[DFT-PBEsol] Ca3GeN in Pm-3m: average volume per atom = 21.5 A^3/atom; vs measured: volume 21.53 Å³/atom (diffraction)